In1 Se2 Tl1 in #166
functional: r²SCAN
net magnetic moment μ: 0.00 μB/atom

Cs1 N1 O26 Sb1 Ta1 W6 in #1
functional: r2SCAN+U
calculated electronic band gap: 2.17 eV

Cu2ZnPdO4 in Cmmm
functional: r2SCAN+U
atomic volume: 11.4 Å³/atom

Be6 F1 Mg9 N7 O4 in #1
functional: HSE
mass density: 3.30 g cm⁻³
energy relative to the most stable decomposition products: 23 meV/atom

As1 In4 P3 in #215, temperature: 300, mass of: As, mass: 31.0
functional: Boltzmann equation in r2SCAN+rVV10, with As's mass set to 31
Tr(κ_ph)/3 at T = 300 K from the phonon Boltzmann equation at the r2SCAN level, with one atomic species assigned a different mass: 50.00 W/(m·K)
largest eigenvalue of κ_lat (r2SCAN, phonon BTE, T = 300 K, one element's mass altered): 50.00 W/(m·K)
lattice thermal conductivity along the least conductive direction at 300 K (BTE, r2SCAN, one element's atomic mass modified): 50.00 W/(m·K)
κ_lat anisotropy ratio (max/min) at 300 K from the r2SCAN phonon BTE with mass substitution on a single element: 1.00
isotopically pure average lattice thermal conductivity at 300 K (r2SCAN, BTE, one element's mass changed): 50.33 W/(m·K)
mean relative phonon linewidth at 300 K (BTE, r2SCAN, one element's mass changed): 0.30 %

As1 Ge2 In1 in #31, (122) surface plane
functional: r2SCAN+rVV10
specific surface energy: 0.92 J m-2

Pb6 S5 in #12
functional: G0W0 from HSE06 with spin-orbit coupling
E_inv (G0W0, negative for inverted bands): -0.13 eV
G0W0 class margin: 0.07 eV

Be2 Ir1 Ti1 in #225
functional: r²SCAN
atomic volume: 11.3 Å³/atom

O4 Rh1 V1 in #109
functional: r2SCAN+U
heat of formation: -1.76 eV atom⁻¹

Ag3 Sn1 in #225
functional: r²SCAN
rms Fermi velocity: 12.16 10⁵ m/s
plasma frequency along the a axis: 6.71 eV
plasma frequency ω_p along b: 6.71 eV
c-axis plasma frequency: 6.71 eV

Se2 Ti1 in #166
functional: r2SCAN+D4, for the best-conducting or the mean polarisation
photon energy at which the interband ε_2 reaches 1 for the best-conducting or the mean polarization: 0.41 eV

Ag1 Cu3 Na2 O6 in #12
functional: r2SCAN+U
mass density: 5.28 g cm⁻³
energy relative to the most stable decomposition products: 29 meV/atom

Ga4 Ge3 O12 in #12
functional: r²SCAN
atomic volume: 10.2 Å³/atom

AgScSe2 in R3m
functional: r2SCAN+rVV10
heat of formation: -1.26 eV atom⁻¹

Cs1 Ge7 P15 in #160, (112̄0) surface plane
functional: r2SCAN+rVV10
specific surface energy: 0.94 J m-2

LiBO2 in Pna21
functional: an optimally tuned hybrid
calculated electronic band gap: 11.97 eV
lab value: LiBO2 (P21/c): optical gap = 7.56 eV (vacuum-UV transmission cutoff)

Na2 S3 Zr1 in #12, gap: HSE06, wavelength: 193, period: 100, width: 30, height: 150
functional: r2SCAN with the gap of HSE06, with independent particles
index of refraction of the film at 193 nm: 2.07
imaginary part of the film's refractive index at 193 nm: 1.85

FeCu3Al6 in P-3m1
functional: r²SCAN
net magnetic moment μ: 0.09 μB/atom

Sr2CeO4 in Pbam
functional: HSE
calculated direct gap E_g^dir: 4.27 eV

Ba3ScGe in P4/nmm
functional: r²SCAN
maximum atomic magnetic moment μ_max: 0.18 Bohr magnetons
magnetization: 0.00 T
magnitude of the spin polarisation P at the Fermi energy: 0.00 %

Hf2 N4 Zr1 in #227
functional: TASK
calculated offset of the lowest direct gap above the band gap from the TASK meta-GGA: 0.24 eV

Ge2NbN4 in P63/mmc
functional: r²SCAN
remark: the magnetic order is undecided
maximum atomic magnetic moment μ_max: 0.38 Bohr magnetons
magnetization: 0.13 T
magnitude of the spin polarisation P at the Fermi energy: 68 %
E(lowest non-FM order) − E(FM): 1 meV per magnetic atom

La1 Si2 in #131
functional: anisotropic Eliashberg theory in r2SCAN
r2SCAN superconducting critical temperature from the anisotropic Eliashberg equations with any spin–orbit coupling (SOC) correction applied: 3.9 K

Ag1 Ba2 Cd2 O12 V3 in #142
functional: r²SCAN
heat of formation: -2.39 eV atom⁻¹